Computed values

The (11-20) surface of Ti2InN (space group R3m) (9.1 Å film) was studied in HISS, where its computed energy gap equals 0.00 eV. Experiment gives bulk Ti2InN (Cr2AlC type, P63/mmc) a band gap of 0 eV (a metal, no gap).
The (010) face of monoclinic ordered Mg0.25Cd0.75S0.25Se0.75 (space group Cm, monoclinic) (10.6 Å thick) was studied in hybrid DFT (HSE06), where its computed energy gap equals 2.64 eV.
Within HISS+SOC, the (100) surface of BaMg2As2 (space group I4/mmm) (4.3 Å film) is found to have a computed energy gap of 1.93 eV.
Within HSE12, the (110) face of monoclinic NbPt4Pd2 (space group C2/m, monoclinic) (10.7 Å thick) is found to have a computed energy gap of 0.00 eV.
Within DFT (LDA), monoclinic Li3TaO4 (space group C2/m, monoclinic) is found to have a computed energy gap of 2.76 eV. Measurements on Li3TaO4 (alloy, Fm-3m) find a band gap of 4.65 eV.
Within DFT (PBEsol), the (110) surface of MgZrCo2 (space group Fm-3m) (4.3 Å film) is found to have a computed energy gap of 0.00 eV.
The (101) face of tetragonal VMo4Ge3 (space group I4/mcm, tetragonal) (4.3 Å thick) was studied in hybrid DFT (HSE06), where its computed energy gap equals 0.00 eV.
Within PBEsol+DMFT, a (100) thin film of Mn2AlSi (film thickness ~8 Å, plane indexed on the ordered lattice) is found to have a computed energy gap of 0.00 eV.
A (001) thin film of La3RhSe2 (thickness t ≈ 9 Å (ordered-cell indices), S substitution at the outermost Se sites) was studied in BLYP, where its computed energy gap equals 0.00 eV.
Within hybrid DFT (HSE06), the (001) face of monoclinic PdAu2Sn2 (space group C2/c, monoclinic) (13.1 Å thick) is found to have a computed energy gap of 0.00 eV.
Within DFT (r2SCAN), rhombohedral Nb8RuIr3Co12 (space group R-3m, rhombohedral) is found to have a computed energy gap of 0.00 eV.
Within LMBJ, Cu2ZnSiTe4 (space group Fmm2) is found to have a computed energy gap of 0.64 eV. As measured, Cu2ZnSiTe4 (stannite, I-42m) has a band gap of 1.47 eV (300 K, direct).